Simulation summary

IrOsB₂ (#44) was studied in r2SCAN meta-GGA, where its bulk modulus B_0 equals 350 GPa.
Ru₇B₃ (#186) (spin-restricted) was studied in r2SCAN meta-GGA, where its volumetric mass density equals 10.84 g/cm^3, its cohesive energy per atom equals 6.41 eV atom⁻¹ and its density of states at the Fermi level equals 0.81 per eV per atom. In experiments on Ru7B3 (P63mc), the density is 10.789 g/cm³ (X-ray).
Within r²SCAN+rVV10, NaBa2Ta3O10 (I-4m2) is found to have a bulk modulus B_0 of 102 GPa.
Within r²SCAN+rVV10, ThCoAsH2 (P-6m2) is found to have a computed band-gap energy of 0.0 eV.
VNICl3 (P-1) was studied in r²SCAN+rVV10, where its E_form equals -0.8 eV atom⁻¹.
Within r²SCAN+rVV10, TcNiO₃ (#148) is found to have an energy above the lowest-energy combination of other phases of 24 meV per atom.
NaKRbSb (#216) was studied in HSEsol, where its mean atomic volume equals 33 Å^3/atom.
HfAsTe (#71) was studied in r2SCAN meta-GGA, where its bulk modulus B_0 equals 71 GPa.
Within r²SCAN+U, PdFeRa₂O₆ (#160) is found to have a computed minimum vertical gap between the valence and conduction bands of 0.79 eV.
Within DFT (PBE), RhMgLa (#189) is found to have a mean atomic volume of 23 Å^3/atom. Measurements on RhMgLa (Pnma) find a volume of 22.64 Å³/atom (diffraction).
Within r2SCAN meta-GGA, ThNiBe (Pnma) is found to have a volumetric mass density of 9.94 g/cm^3, a cohesive energy per atom of 5.03 eV atom⁻¹ and a density of states at the Fermi level of 0.542 per eV per atom.
barium erbium niobate (#87) was studied in DFT (PBE), where its volumetric mass density equals 6.90 g/cm^3 and its energy above the lowest-energy combination of other phases equals -44 meV per atom.
monoclinic Ta₂NiSe₅ was studied in r²SCAN+rVV10, where its volumetric mass density equals 7.64 g/cm^3, its energy above the lowest-energy combination of other phases equals -26 meV per atom, its cohesive energy per atom equals 5.22 eV atom⁻¹ and its density of states at the Fermi level equals 0.07 per eV per atom.
MnSeO4·H2O (C2/c) was studied in r²SCAN+U, where its volumetric mass density equals 3.45 g/cm^3 and its energy above the lowest-energy combination of other phases equals 22 meV per atom. Experiment gives it a density of 3.48 g/cm³ (kieserite type, X-ray density).
Within r²SCAN+rVV10, Y(OH)S (P21/m) is found to have an E_form of -2.3 eV atom⁻¹.
colquiriite-type CoCaLiF₆ was studied in r2SCAN meta-GGA, where its largest atom-resolved magnetic moment equals 3.12 μB and its spontaneous magnetization equals 0.00 T.
Ti₂EuNaO₆ (#146) was studied in r2SCAN meta-GGA, where its magnetic moment per atom equals 0.6 μB per atom.
MnTaB₂ (#26) was studied in r2SCAN meta-GGA, where its mean atomic volume equals 10 Å^3/atom.
calcium hexafluoroplumbate (#148) was studied in r²SCAN+rVV10, where its E_form equals -2.9 eV atom⁻¹.
Within r2SCAN meta-GGA, lithium tetrafluoroborate (#82) is found to have a volumetric mass density of 1.77 g/cm^3 and a cohesive energy per atom of 5.04 eV atom⁻¹. As measured, LiBF4 (orthorhombic) has a density of 1.967 g/cm³.
ScCa₂SbO₆ (#146) was studied in DD-r²SCANH with spin-orbit coupling, where its computed band-gap energy equals 7.3 eV.
Pr2ScNbAs2 (P-4m2) was studied in r2SCAN meta-GGA, where its E_form equals -1.0 eV atom⁻¹.
Within DFT (PBE), UMgSn (I4/mmm) is found to have a computed band-gap energy of 0.0 eV.
NbReO4 (I41md) was studied in r2SCAN meta-GGA, where its volumetric mass density equals 8.40 g/cm^3, its energy above the lowest-energy combination of other phases equals 85 meV per atom and its cohesive energy per atom equals 6.44 eV atom⁻¹.